{"compound": "Nb1 Pt3", "space_group": "Pm3̄m, no. 221", "system": "under biaxial strain of +0.5% in the (001) plane", "method": "HSE06 hybrid DFT", "theoretical Eg [eV]": 0.00}
{"compound": "BaSbO3", "space_group": "R-3", "system": "-1.5% biaxial strain in the (11-20) plane", "method": "HSE06 hybrid DFT", "theoretical Eg [eV]": 1.66, "observed": "unstrained BaSbO3 (breathing-distorted cubic perovskite, Fm-3m): smallest direct gap 2.54 eV (powder, 300 K, diffuse reflectance spectroscopy)"}
{"compound": "NaK3Br4", "space_group": "Cmmm", "method": "HSE06 hybrid DFT", "theoretical Eg [eV]": 5.46}
{"compound": "CrVO4-type InPO₄", "space_group": "Cmcm, no. 63", "method": "M05-2X", "theoretical Eg [eV]": 8.20, "observed": "band gap 4.5 eV (orthorhombic)"}
{"compound": "beta′-Ni₂TiAl", "method": "HSE06 hybrid DFT", "theoretical Eg [eV]": 0.00, "observed": "band gap 0 eV (Heusler, a metal, no gap)"}
{"compound": "Ni3C", "space_group": "R-3c", "system": "+2% uniaxial strain along [11-20], other dimensions held", "method": "r2SCAN meta-GGA", "theoretical Eg [eV]": 0.00}
{"compound": "Zn3MoN4", "space_group": "Pmn21", "system": "-2% biaxial strain in the (001) plane", "method": "HSE06 hybrid DFT", "theoretical Eg [eV]": 3.24}
{"compound": "As2 Ga2 In5 P5", "space_group": "R3m, no. 160", "system": "+1.5% (0001) biaxial strain, out-of-plane dimension fixed", "method": "RS-DDH", "theoretical Eg [eV]": 0.59}
{"compound": "Al1 C1 Cl4 Cu1 O1", "space_group": "P1̄, no. 2", "system": "uniaxial strain ε = +0.5% along [100]", "method": "r2SCAN+D3(BJ)", "remark": "doubtful: the cell may not be fully relaxed", "theoretical Eg [eV]": 4.04}
{"compound": "Ni1 Ti2 W1", "space_group": "Fm3̄m, no. 225", "system": "uniaxial strain ∥ [001]: +1.5%, transverse dimensions constant", "method": "HSE06 hybrid DFT", "theoretical Eg [eV]": 0.00}
{"compound": "Lu2 O7 Pb2", "space_group": "Fd3̄m, no. 227", "method": "HLE17", "theoretical Eg [eV]": 1.53}
{"compound": "As1 Ga4 In3 P6", "space_group": "R3m, no. 160", "method": "r2SCAN meta-GGA", "theoretical Eg [eV]": 1.10}
{"compound": "1T-PtS₂", "system": "under biaxial strain of +3% in the (101̄0) plane", "method": "HISS", "theoretical Eg [eV]": 1.72, "observed": "unstrained PtS2 (P-3m1): band gap 0.7 eV (powder, quoted from Hulliger)"}
{"compound": "NaRhTe2", "space_group": "R-3m", "method": "WC", "theoretical Eg [eV]": 0.18}
{"compound": "Sn2Ge3SiN8", "space_group": "R3m", "system": "+1.5% uniaxial strain along [0001], other dimensions held", "method": "r2SCANh", "theoretical Eg [eV]": 2.49}
{"compound": "Ag3 Au1 Bi4 Sr4", "space_group": "Cm, no. 8", "method": "HSE06 hybrid DFT", "theoretical Eg [eV]": 0.00}